First-principles data

CsCl-type MgAu, (001) biaxial strain, ε = +2.25%
functional: HSE12+SOC
remark: doubtful: the k-mesh, or the interpolation on it, may be too coarse
lowest optical phonon at the zone centre (negative if imaginary): 188.8 cm⁻¹

GaMn2C [P63/mmc], in the Mo2GaC lattice
functional: PBEsol
density of states within about 0.2 eV of the Fermi level: 0.557 states/eV per atom
spin polarisation near the Fermi level: -40.16 %
largest spin moment on one atom: 2.264 μB
observed: GaMn2C (P63/mmc): ordered moment = 1.51 μB (film, 150 nm, for Mn, 300 K, neutron diffraction)

FeAgI4 [I-4]
functional: rev-vdW-DF2
remark: not the ground state; doubtful: it includes the strain energy of another functional's geometry
energy of formation: -0.44 eV/atom

ordered BaMg0.5Cd1.5Ge2 [C222], (001) biaxial strain, ε = +0.5%
functional: r2SCAN
energy relative to the unstrained cell: 0.383 meV/atom
mean in-plane stress, positive in tension: 0.425 GPa

Ru3Zr5 [P4/mmm], uniaxial [110] strain of -0.75%
functional: CHGNet 0.3.0 (machine-learned potential)
remark: without LO-TO splitting
top optical phonon: 171 cm-1

Ga2CaSe2Te2 [C2]
functional: PBEsol
mean distance from the Ca site to its 4 nearest neighbours: 3.055 Å

PtZrHf2S8 [C2/m]
functional: r2SCAN
volume: 22.3 Å³/atom

ordered CsNaSe0.5Te0.5 [P4mm]
functional: LDA
energy of formation: -1.23 eV/atom

Lu4Ba3O9 [R3]
functional: r2SCAN+D3(BJ)
mean electronic relative permittivity: 4.023
long-wavelength refractive index (mean over directions): 2.006
birefringence (extraordinary less ordinary index): 0.035

GaAu6Hf [P4/mmm]
functional: PET-OMat-S (machine-learned potential)
remark: doubtful: it relaxed to a cell whose proportions differ from the given one's by over 8%
volume: 18.3 Å³/atom

ScTaB4 [Immm]
functional: HISS
volume: 9.2 Å³/atom

InFe2Sc [Fm-3m]
functional: HSE06
density of states within about 0.2 eV of the Fermi level: 0.744 states/eV per atom
spin polarisation near the Fermi level: -56.33 %
largest spin moment on one atom: 3.169 μB

AlWCo2 [P4/mmm]
functional: LDA
energy of formation: -0.38 eV/atom

ordered Cd0.5Hg0.5S0.75Te0.25 [Pm]
functional: PET-MAD-S 1.6 (machine-learned potential)
elastic Debye temperature: 158.9 K

MoTi2Sb [P4/mmm]
functional: PBEsol
volume: 16.8 Å³/atom

Ga2O3 [P63/mmc]
functional: PBEsol
volume: 10.3 Å³/atom
observed: Ga2O3 (C2/m): volume = 10.44 Å³/atom (273 K, diffraction)

MgBaO2 [P3121]
functional: BEEF-vdW
volume: 17.6 Å³/atom

Ga4Ag4Sc3Zr [C2/m]
functional: PET-OMat-S (machine-learned potential)
transverse speed of sound in a polycrystal: 2.432 km/s
elastic Debye temperature: 304.3 K

GaCo2Fe [Fm-3m], uniaxial [111] strain of -0.75%
functional: PBEsol+DMFT
calculated band gap: 0.00 eV
observed: unstrained GaCo2Fe (Fm-3m): band gap = 0 eV (metallic, no gap)

ordered W0.5Mo0.5Te2 [R3m]
functional: r2SCAN+rVV10
volume: 25.9 Å³/atom

Hf2ZrSSe5 [P3m1], uniaxial [11-20] strain of -0.5%
functional: r2SCAN
calculated band gap: 0.67 eV

stannite CdCu2GeSe4 [I-42m], (001) biaxial strain, ε = -3.6%
functional: HSE06
calculated band gap: 1.00 eV
observed: unstrained CdCu2GeSe4 (stannite, I-42m): band gap = 1.29 eV (300 K, indirect)

PdKRbBrCl3 [Pm]
functional: HSE06
mean distance from Br to its nearest neighbour: 2.433 Å
mean distance from Cl to its nearest neighbour: 2.317 Å

BiNa3S4 [I-43m]
functional: PBEsol
remark: doubtful
static permittivity: 18.2